cobalt palladium boride Co3PdB2 (Fmm2), +3% uniaxial strain along [001]
functional: LDA
net magnetic moment μ: 0.4 μB per atom

antiperovskite Fe3AlC, -2.25% biaxial strain in the (110) plane, other dimensions held
functional: r2SCAN
net magnetic moment μ: 0.8 μB per atom

titanium vanadium oxide TiVO4 (I-4m2)
functional: PBEsol
net magnetic moment μ: 0.2 μB per atom

titanium bismuth iron oxide TiBiFe2O6 (R3)
functional: PBEsol
net magnetic moment μ: 0.0 μB per atom

zinc indium manganese oxide Zn4InMnO7 (P6_3/mmc)
functional: PBE+U
net magnetic moment μ: 0.3 μB per atom

manganese chromium titanium oxide MnCrTi2O6 (R3)
functional: PBEsol
remark: not the ground state
net magnetic moment μ: 0.7 μB per atom

CsVI3 (P63/mmc), spins ferromagnetic
functional: rSCAN
net magnetic moment μ: 0.6 μB per atom

Li2Fe3TeO8 (P63mc), +4.5% biaxial strain in the (0001) plane, other dimensions held
functional: PBE
net magnetic moment μ: 1.0 μB per atom

intermetallic Co5Cu (P-3m1), +1.6% biaxial strain in the (0001) plane
functional: WC
net magnetic moment μ: 1.4 μB per atom

cobalt zinc oxide CoZnO2 (P3m1), -0.75% biaxial strain in the (0001) plane
functional: LDA+U
remark: not the ground state
net magnetic moment μ: 0.8 μB per atom

ordered CuMnAs0.5Sb0.5 (P4mm), -1.2% uniaxial strain along [001]
functional: PBEsol
remark: not the ground state
net magnetic moment μ: 1.2 μB per atom

lithium iron sulfide LiFeS2 (C2/m), -1.5% biaxial strain in the (001) plane
functional: PBEsol
net magnetic moment μ: 0.0 μB per atom

B2 FeCo (Pm-3m)
functional: PBEsol
net magnetic moment μ: 2.3 μB per atom
expt.: saturation moment per atom 2.35 μB (CuZn type, 0 K, ordered state)

cobalt nickel bromide CoNiBr4, freestanding sheet
functional: PBEsol
remark: doubtful
net magnetic moment μ: 0.8 μB per atom

PbV2P4O14 (P-1), on the lattice of CdV2P4O14
functional: PBEsol+U
net magnetic moment μ: 0.2 μB per atom

sodium iron hafnium oxide NaFeHf2O6 (Amm2)
functional: LAK
remark: not the ground state
net magnetic moment μ: 0.5 μB per atom

Mn2FeCo (P4/mmm)
functional: PBEsol
net magnetic moment μ: 1.7 μB per atom

intermetallic Co3PdMn2 (P3m1), +6.75% shear strain between [0001] and [11-20]
functional: PBEsol
net magnetic moment μ: 0.9 μB per atom

manganese gallium nitride Mn3GaN (Pm-3m), -0.8% biaxial strain in the (001) plane
functional: r2SCAN
net magnetic moment μ: 1.6 μB per atom

CaTiAsBr (Pmm2)
functional: HSE06
net magnetic moment μ: 0.5 μB per atom

intermetallic TaNb2MoCo8 (R3m), +1% biaxial strain in the (0001) plane
functional: PBEsol
remark: doubtful
net magnetic moment μ: 0.1 μB per atom

K2RuCl3Br3 (R3m), +3% biaxial strain in the (0001) plane, other dimensions held
functional: PBE
net magnetic moment μ: 0.2 μB per atom

Sr3VMnO8 (R3m), +3% biaxial strain in the (0001) plane
functional: PBEsol
net magnetic moment μ: 0.2 μB per atom

ordered Cr2S1.5Se1.5 (R3)
functional: PBE
net magnetic moment μ: 0.0 μB per atom

MnSbO3 (R3m)
functional: revTPSS
net magnetic moment μ: 0.8 μB per atom

Pb3V2Ge4O14 (P321)
functional: r2SCAN
net magnetic moment μ: 0.2 μB per atom

Co6MnO8 (R-3m)
functional: PBEsol
net magnetic moment μ: 0.2 μB per atom

NaFeO2 (C2/m), -0.5% biaxial strain in the (100) plane
functional: WC+U
net magnetic moment μ: 0.0 μB per atom
expt.: unstrained NaFeO2 (R-3m): saturation moment per atom 1.25 μB (in a saturating field, pulsed-field magnetization to 25 T)

zinc manganese oxide Zn2Mn3O8 (C2/m)
functional: r2SCAN
net magnetic moment μ: 0.7 μB per atom

intermetallic Fe3PdPt3Ni5 (Pmmm)
functional: PBEsol
net magnetic moment μ: 1.1 μB per atom

FeZn13 (C2/m), +1% biaxial strain in the (001) plane
functional: LDA
net magnetic moment μ: 0.0 μB per atom

RuCo3GeSi3 (R3)
functional: r2SCAN
net magnetic moment μ: 0.2 μB per atom